DFT results

crystal & space group & case & theory & theoretical min. direct gap [eV] & experiment \\
\hline
ReO3-type tungsten trioxide & - & - & DFT-LDA & 1.632 & WO3 (P21/c): smallest direct gap 3.5 eV (direct optical gap, photoelectrochemical) \\
hexagonal Ga$_{2}$AlN$_{3}$ & P6$_{3}$mc & - & HSE06 hybrid DFT & 3.586 & Ga2AlN3 (alloy, P63mc): band gap 4.09 eV (film, photoluminescence peak) \\
Bi$_{3}$SbSe$_{6}$ & - & two-dimensional (2D) nanosheet & GGA-PBEsol & 1.055 & - \\
tetragonal ordered Sn$_{0.5}$Si$_{0.5}$O$_{2}$ & I4$_{1}$md & (001) in-plane biaxial strain of -2.4% & r2SCAN meta-GGA & 3.475 & - \\
InAgP2O6 & C2 & - & PBE+D3(BJ) & 1.744 & - \\
rhombohedral Mg$_{2}$PCl & R3m & - & PBE0@PBE & 1.727 & - \\
orthorhombic sodium germanate (Na$_{2}$GeO$_{3}$) & Cmc2$_{1}$ & (001) in-plane biaxial strain of +0.75% & HSE06@PBE & 5.026 & - \\
LiH & Fm-3m & -1.5% uniaxial strain along [110] & GW (G0W0 from PBE) & 4.791 & - \\
hafnium oxide (HfO$_{2}$) & - & two-dimensional (2D) nanosheet, lattice parameters set to PtO$_{2}$ values & optB88-vdW & 5.371 & - \\
spinel hafnium(IV) nitride & - & - & GGA-PBEsol & 0.960 & Hf3N4 (I-43d): band gap 2.05 eV (soft X-ray absorption and emission spectroscopy) \\
orthorhombic aluminum tantalate (AlTaO$_{4}$) & Cmmm & - & r2SCAN0 & 4.511 & - \\
SbFeO2F2 & C2/c & +2% biaxial strain in the (100) plane & LAK & 1.193 & - \\